Computed values

compound  symmetry  system  functional  remark  result  measured
CsKH2Cl4  I422  -  DFT (PBEsol)  -  bulk modulus K 15 GPa  -
VAu4  #139  (001)-plane biaxial strain: -1.5%  hybrid DFT (HSE06)  -  theoretical electronic band gap 0.00 eV  -
PdNiAgIn2  #156  -  DFT (r2SCAN)  -  electron-phonon resistivity at 300 K 11.1 μΩ·cm  -
L12 TiAl3  -  -  DFT (r2SCAN)  -  crystal density 3.461 g/cm^3; mean NN distance 2.796 angstrom; unit-cell edge length a 3.954 angstrom; closest interatomic contact involving aluminum 2.796 angstrom  a = 3.972 Å (metastable L1_2, AuCu3 type, made by splat cooling); TiAl3 (I4/mmm): density = 3.4 g/cm³
KSc2NbO6  #146  -  DFT (PBEsol)  doubtful  directionally averaged hole effective mass (harmonic mean) 1.900 m_e  -
FrBrCl  C2/m  at 4 GPa  AK13  -  orientationally averaged electronic relative permittivity ε_r,∞ 3.439; orientationally averaged refractive index in the long-wavelength limit 1.855  -
SrCdSn2O6  R3  -  DFT (PBEsol)  -  transverse sound velocity v_t of the polycrystalline aggregate 2.690 km/s; θ_D from the mean sound velocity 375.0 K  -
xenotime-type LuPO4  -  -  DFT (r2SCAN)  -  enthalpy of formation -3.31 eV/atom  formation enthalpy = -1956 kJ/mol (powder, 298.15 K, oxide-melt solution calorimetry)
Rb2Mg2H4ClF  #139  -  DFT (r2SCAN)  -  enthalpy of formation -1.11 eV/atom  -
Ti4WIn3  #123  -  rMS-RPBEl  -  electronic DOS in a window of about ±0.2 eV centered on the Fermi energy 0.778 states/eV per atom  -
CdGa2Se4  #111  at the lattice parameters of ZnGa2Se4  hybrid DFT (HSE06)  -  minimum optical phonon frequency ω_min at the Γ point (imaginary modes negative) 59.38 cm^-1  -
Heusler ScPd2In  -  at the lattice parameters of TiPd2In  BEEF-vdW  without LO-TO splitting  top zone-centre optical mode 221 cm^-1  -
PdAgN2  P63/mmc  -  hybrid DFT (HSE06)  -  electronic DOS in a window of about ±0.2 eV centered on the Fermi energy 0.674 states/eV per atom; elastic tensor component C11 151.1 GPa; elastic tensor component C12 202.2 GPa; elastic tensor component C13 117.9 GPa; elastic tensor component C33 361.1 GPa; elastic tensor component C44 30.18 GPa  -
HfAgPtPd  #47  -  DFT (PBEsol)  -  electronic DOS in a window of about ±0.2 eV centered on the Fermi energy 0.874 states/eV per atom; ⟨v_F⟩ 2.984 10⁵ m/s; ħω_p (directional average) 4.137 eV; directionally averaged resistivity–mean free path product 10.97 10⁻¹⁶ Ω m²  -
rock salt SrO  -  -  DFT (PBEsol)  without LO-TO splitting  top zone-centre optical mode 206 cm^-1  highest zone-centre phonon = 224.2 cm⁻¹ (TO mode)
AgNaSn2Br6  R3  -  hybrid DFT (HSE06)  -  minimum optical phonon frequency ω_min at the Γ point (imaginary modes negative) 27.49 cm^-1  -